VBa<sub>2</sub>Br<sub>6</sub> in P2<sub>1</sub>/c, no. 14 was studied in Boltzmann equation in r2SCAN+rVV10, where its r2SCAN BTE coherent share of κ<sub>lat</sub> at 300 K equals 18.00 % and its r2SCAN BTE mode-averaged phonon linewidth normalized by frequency at 300 K equals 3.19 %.
Sn<sub>2</sub>Zn<sub>2</sub>SbP<sub>3</sub> in C2, no. 5 was studied in DFT (r2SCAN), where its mean atomic volume equals 25 Å3/atom.
Ti3ON in R3c was studied in DFT (r2SCAN), where its magnetic moment per atom equals 0.0 Bohr magnetons per atom.
Within DFT (r2SCAN), the (111) surface of Sr2Zn2As3 in C2/m is found to have a surface energy σ of 0.6 J/m2.
Within DFT (r2SCAN), MgNi4Al8 in I4/mmm is found to have a root-mean-square Fermi speed ⟨v_F²⟩^(1/2) of 5.67 10⁵ m/s, an ω<sub>p</sub> (E ∥ a) of 4.80 eV, a b-axis plasma energy ħω_p of 4.80 eV and an ω<sub>p</sub>,c of 4.08 eV.
ZnCdHg<sub>2</sub>S<sub>4</sub> in I-42m, no. 121 was studied in derived from AMSET without the carriers' screening of phonons (r2SCAN's bands fitted to HSE06's, with spin-orbit coupling), and from the phonons' Boltzmann equation (r2SCAN+rVV10), where its ZT_max (n-type, T = 600 K, κ<sub>ph</sub> scaled from 300 K) equals 0.283.
Within r2SCAN+rVV10, alpha-V<sub>2</sub>Mg<sub>2</sub>O<sub>7</sub> in P2<sub>1</sub>/c, no. 14 is found to have a formation energy from the elements of -2.8 eV per atom. Experiment gives V2Mg2O7 (phase not stated) a formation enthalpy of -2836 kJ/mol, or -2.672 eV/atom (298 K).
Within DFT (r2SCAN), cubic TiSrO<sub>3</sub> in Pm-3m, no. 221 is found to have an ion-clamped dielectric constant (r²SCAN) of 5.64. Experiment gives it an electronic permittivity of 5.1 (cubic perovskite, single crystal, ellipsometry).
NbW3 in Fm-3m was studied in DFT (r2SCAN), where its formation energy from the elements equals -0.1 eV per atom.
Within DFT (r2SCAN), Sr2Ni in C2/m (remark: the magnetic order is undecided) is found to have a largest atomic magnetic moment of 0.37 μB, a spontaneous magnetization of 0.03 T, an absolute value of the spin polarization at E<sub>F</sub> of 8 % and a magnetic energy difference ΔE = E<sub>other</sub> − E<sub>FM</sub> (lowest-energy other order) of -1 meV per magnetic atom.
Sr3Rh2O7 in I4/mmm was studied in DFT (r2SCAN), where its smallest principal plasma frequency equals 0.30 eV, its plasma frequency maximized over polarization directions equals 3.65 eV, its ω<sub>p</sub> (E ∥ a) equals 3.65 eV, its b-axis plasma energy ħω_p equals 3.65 eV, its ω<sub>p</sub>,c equals 0.30 eV and its root-mean-square Fermi speed ⟨v_F²⟩^(1/2) equals 3.42 10⁵ m/s.
Within hybrid DFT (HSE06), GaZnCuSe<sub>3</sub> in Cm, no. 8 is found to have a κ<sub>L</sub> along the highest-κ<sub>L</sub> direction (BTE, HSE06, 300 K) of 7.61 W/m-K.